Computed values

| Compound | Space group | System | Functional | Volume [Å³ per atom] | experiment |
|---|---|---|---|---|---|
| TlBF4 (thallium(I) tetrafluoroborate) | C2/c | - | r2SCAN+rVV10 | 14.3 | TlBF4 (Pnma): volume 16.96 Å³/atom (diffraction) |
| KAu2SbP2 | C2/c | - | r2SCAN+rVV10 | 23.8 | - |
| Cs3Zr2F11 (cesium zirconium fluoride) | I4/mmm | - | r²SCAN | 22.3 | - |
| Cr3RhN (chromium rhodium nitride) | Pm-3m | non-spin-polarized | r²SCAN | 10.8 | - |
| ZrBr (zirconium monobromide) | P3m1 | - | r2SCAN+rVV10 | 24.8 | ZrBr (R-3m): volume 24.86 Å³/atom (diffraction) |
| Y2ZrO5 (yttrium zirconium oxide) | P21/m | - | r²SCAN | 13.8 | - |
| Ti3TaC4 (titanium tantalum carbide) | Pm-3m | - | r²SCAN | 10.4 | - |
| K6AsI3 | P-31c | - | PBE | 56.1 | - |
| TiRuO4 (titanium ruthenium oxide) | Cmmm | - | r²SCAN | 10.6 | - |
| ordered Mg0.75Cd0.25S | I-42m | - | HSEsol | 22.9 | - |
| NiFe(CN)4 | Cmmm | - | r²SCAN | 16.6 | - |
| GdScWO6 (gadolinium scandium tungsten oxide) | P321 | - | r2SCAN+U | 12.8 | - |
| ScAuSn intermetallic | P63mc | - | r²SCAN | 21.5 | ScAuSn (F-43m): volume 22.04 Å³/atom (diffraction) |
| CeTh2O6 | P-3m1 | - | r2SCAN+U | 14.2 | - |
| Li13Sn5 intermetallic | P-3m1 | - | PBE | 18.1 | volume 18.20 Å³/atom (diffraction) |
| Au2ReCl6 | Fm-3m | - | r²SCAN | 23.1 | - |